DFT results

crystal & symmetry & system & method & remark & result & measured \\
\hline
SrNb2Si2C & P4/mmm & - & r²SCAN & - & calculated band gap 0.0 eV & - \\
rhombohedral MoNiO$_{3}$ & R$\bar{3}$, rhombohedral & under biaxial strain of +1% in the (0001) plane & PET-OMat-S (machine-learned potential) & doubtful: it relaxed to a cell whose proportions differ from the given one's by over 8%; without LO-TO splitting & highest zone-center phonon 600 cm-1 & - \\
orthorhombic Cu$_{2}$GeTe$_{3}$ & Imm2, orthorhombic & +2% (010) biaxial strain, out-of-plane dimension fixed & PBEsol & - & density of states within about 0.2 eV of the Fermi level 0.209 states/eV per atom; energy relative to the unstrained cell 8.534 meV/atom; mean in-plane stress, positive in tension 2.464 GPa & - \\
cubic IrMoTiV & F$\bar{4}$3m, cubic & - & HSE06 & - & density of states within about 0.2 eV of the Fermi level 0.160 states/eV per atom; mean Fermi velocity 3.797 10⁵ m/s & - \\
B19 IrW & Pmma, orthorhombic & - & r²SCAN & - & lattice constant a 4.452 Å; lattice constant b 2.769 Å; lattice constant c 4.826 Å; density 20.99 g/cm³; mean distance to the nearest neighbour 2.720 Å & a = 4.452, b = 2.76, c = 4.811 Å (diffraction, on the paper's own axes) \\
TaNbW2Mo8 & P-1 & - & HSE06 & - & density of states within about 0.4 eV of the Fermi level 0.383 states/eV per atom & - \\
Cd1 Cs1 F4 Tl1 & I4mm & - & DD-r²SCANH+SOC & - & calculated smallest direct gap 7.282 eV & - \\
monoclinic Cl$_{4}$NaOSb & C2/m, monoclinic & - & BEEF-vdW & - & lowest optical phonon at the zone centre (negative if imaginary) -50.27 cm⁻¹ & - \\
tetragonal N$_{5}$Ti$_{4}$ & I4/m, tetragonal & - & TM & - & volume 10 Å³/atom & - \\
B1 CdSe & - & +2% (001) biaxial strain, out-of-plane dimension fixed & HSE12 & doubtful & calculated smallest direct gap 1.991 eV & unstrained CdSe (P63mc): band gap 1.74 eV (300 K) \\
scheelite-type CaMoO$_{4}$ & I4$_{1}$/a, tetragonal & - & r²SCAN & - & lowest optical phonon at the zone centre (negative if imaginary) 113.4 cm⁻¹; mean electronic relative permittivity 3.746; long-wavelength refractive index (mean over directions) 1.935; birefringence (extraordinary less ordinary index) 0.003 & refractive index 1.97, size of the birefringence 0.011 (powellite, at 589 nm) \\
BaMgPd2Cd2 & P-3m1 & - & HSE06 & - & density of states within about 0.2 eV of the Fermi level 0.335 states/eV per atom; elastic constant C11 74.45 GPa; elastic constant C12 81.00 GPa; elastic constant C13 20.45 GPa; elastic constant C33 67.92 GPa; elastic constant C44 14.23 GPa & - \\
monoclinic MgPb$_{2}$SnTe$_{4}$ & P2/m, monoclinic & - & r²SCAN+rVV10 & doubtful: the gap is so narrow that the bands may be inverted & electron effective mass 0.23 m_e & - \\
triclinic F$_{6}$Rb$_{3}$Zn & P$\bar{1}$, triclinic & - & PET-MAD-S 1.6 (machine-learned potential) & - & lowest optical phonon at the zone centre (negative if imaginary) 61.59 cm⁻¹ & - \\
rhombohedral F$_{6}$RhZn & R$\bar{3}$, rhombohedral & +2.4% (0001) biaxial strain, out-of-plane dimension fixed & SevenNet-0 (machine-learned potential) & - & lowest optical phonon at the zone centre (negative if imaginary) 91.52 cm⁻¹ & - \\
monoclinic AuBrClINa$_{4}$ & P2/m, monoclinic & - & r²SCAN & - & static dielectric constant 7 & - \\